Calculated properties

compound; symmetry; case; method; remark; result; observed
trigonal TiMn2AgLiSe6; P312, trigonal; -; PBEsol; -; volume 19.4 Å³/atom; -
monoclinic Al3InAs3Sb; C2, monoclinic; neutral As-on-Al antisite (As_Al) (next to 2 As and 2 Sb), 48-site supercell, all Δμ = 0 relative to the elemental phases; rev-vdW-DF2; doubtful: it includes the strain energy of another functional's geometry; defect formation energy 2.01 eV; -
CuAu-ordered copper indium disulfide; P-4m2, tetragonal; Ag dopant on an In site (Ag_In), sublattice concentration 1/8; r2SCAN; -; substitution energy 1.88 eV; -
ScPtIn2; C2/m; neutral Pt-on-In antisite (4-fold site), 32-atom cell; WC; -; density of states within about 0.4 eV of the Fermi level 0.546 states/eV per atom; -
tetragonal HgSe (mercury(II) selenide); P4_2/mnm, tetragonal; Ag dopant on a Hg site (Ag_Hg), sublattice concentration 1/16; r2SCAN; -; "lattice constant a 7.513 Å; lattice constant c 4.377 Å; mean distance from the doped site to its 4 nearest neighbours 2.622 Å; change in volume per atom -0.888 %"; -
monoclinic TaTi2SiGe5; C2, monoclinic; -; r²SCAN+D3(BJ); -; energy of formation -0.41 eV/atom; -
Zr4Nb2C3N3; C2/m; Hf substituting for Zr, 1 in 12; vdW-DF3-opt1; doubtful: it includes the strain energy of another functional's geometry; substitution energy -0.13 eV; -
orthorhombic ZnMgSe2; Cmmm, orthorhombic; -; r2SCAN; -; volume 25.6 Å³/atom; -
monoclinic Sn2ZrHf2S10; Cm, monoclinic; neutral S vacancy (V_S) (site 3 of 10), 30-site supercell, all Δμ = 0 relative to the elemental phases; rVV10; doubtful: it relaxed to a cell whose proportions differ from the given one's by over 8%; defect formation energy 2.21 eV; -
Ti2MnIr2NiAl2; P-4m2; Au substituting for Ir (site 1 of 2), 1 in 8; r2SCAN; -; substitution energy 1.82 eV; -
tetragonal TlKCl4; I4_1/a, tetragonal; -; r2SCAN; -; volume 30.6 Å³/atom; volume = 30.33 Å³/atom (diffraction)
monoclinic Ti5HfN5; C2/m, monoclinic; Nb dopant on a Hf site (Nb_Hf), sublattice concentration 1/4; GAM; -; density of states within about 0.4 eV of the Fermi level 0.486 states/eV per atom; -
Rb2LiAlH6; P-3m1; neutral Li vacancy, 60-atom cell; r2SCAN; -; "net spin moment of the cell 1 μB; largest spin moment on one atom 0.061 μB"; -
B8 aluminum monophosphide; -; (10-10) face, thickness t = 9.3 Å; LDA; -; work function 5.74 eV; -
tetragonal Au4NiY5; P4/mmm, tetragonal; (110) face, thickness t = 5.0 Å; r2SCAN; -; surface energy 1.05 J/m2; -
Pt8Pd; I4/mmm; (110) surface, 17.6 Å film; r2SCAN; -; "mean distance to the nearest neighbour 2.756 Å; distance between the film's outermost nuclei 15.61 Å; shortest distance between two atoms 2.734 Å"; -